Calculated properties

When rocksalt ScSe is calculated with PET-MAD-S 1.6 (machine-learned potential), the volume is 20.3 Å3/atom. In the lab, ScSe (Fm-3m) shows a volume of 20.09 Å³/atom (diffraction).
We ran RPBE on AgGaSi (space group F-43m) and found that its volume is 19.6 Å3/atom.
When TiSnO4 (space group Pnc2) (-0.8% uniaxial strain along [010]) is calculated with DFT (PBEsol), the volume is 11.2 Å3/atom.
We ran vdW-DF on WReS3Se (space group P3m1) and found that its volume is 20.3 Å3/atom.
When In2Al3BN6 (space group P3m1) is calculated with DFT (PBE), the volume is 11.6 Å3/atom.
When Si3GeSn2 (space group Imm2) (+1% (001) biaxial strain) is calculated with GFN1-xTB (tight binding), the volume is 25.7 Å3/atom.
When LuScSi2O7 (space group C2) (at a pressure of 4 GPa) is calculated with r2SCAN meta-GGA, the volume is 11.7 Å3/atom.
We ran DFT (PBEsol) on YbAu2In (space group Fm-3m) (-0.75% biaxial strain in the (111) plane) and found that its volume is 19.7 Å3/atom. In the lab, unstrained YbAu2In (Fm-3m) shows a volume of 20.18 Å³/atom (diffraction).
When HfPt6Si6 (space group P6/mmm) (at a pressure of 5 GPa) is calculated with DFT (PBEsol), the volume is 15.0 Å3/atom.
We ran EAM (force field) on CoNi (space group R-3m) and found that its volume is 11.0 Å3/atom.
When MoP (space group P63/mmc) (initially NiAs-type) is calculated with DFT (PBEsol), the volume is 14.1 Å3/atom. When MoP (P-6m2) is measured, the volume is 14.35 Å³/atom (diffraction).
We ran Stillinger-Weber (force field) on CdHgTe2 (space group P-4m2) (-1% biaxial strain in the (100) plane) and found that its volume is 33.5 Å3/atom.